- Cs3BrI2 (space group I4/mmm), -2.25% biaxial strain in the (001) plane, other dimensions held: PBEsol (remark: without LO-TO splitting) highest zone-center phonon 83 cm⁻¹
- Au4NF (space group P-43m), at 10 GPa: PBEsol (remark: without LO-TO splitting) highest zone-center phonon 741 cm⁻¹
- ordered GaP0.4As0.4Sb0.2 (space group R3m): GFN1-xTB (tight binding) (remark: without LO-TO splitting) highest zone-center phonon 321 cm⁻¹
- BiAuIn2 (space group F-43m): PBE (remark: without LO-TO splitting) highest zone-center phonon 90 cm⁻¹
- Ga5N4Sb (space group I-4m2): PET-OMAD-S (machine-learned potential) (remark: without LO-TO splitting) highest zone-center phonon 678 cm⁻¹
- ZrGeO4 (space group Cmmm): SevenNet-0 (machine-learned potential) (remark: without LO-TO splitting) highest zone-center phonon 750 cm⁻¹; vs experimental value: ZrGeO4 (I41/a): highest zone-centre phonon = 802 cm⁻¹ (powder, Raman spectroscopy)
- Li6NBr3 (space group Fm-3m), at 16 GPa: PBEsol (remark: without LO-TO splitting) highest zone-center phonon 890 cm⁻¹
- ordered Mg0.5Zn0.5O (space group R-3m), uniaxially strained by +0.5% along [11-20]: PBEsol (remark: without LO-TO splitting) highest zone-center phonon 612 cm⁻¹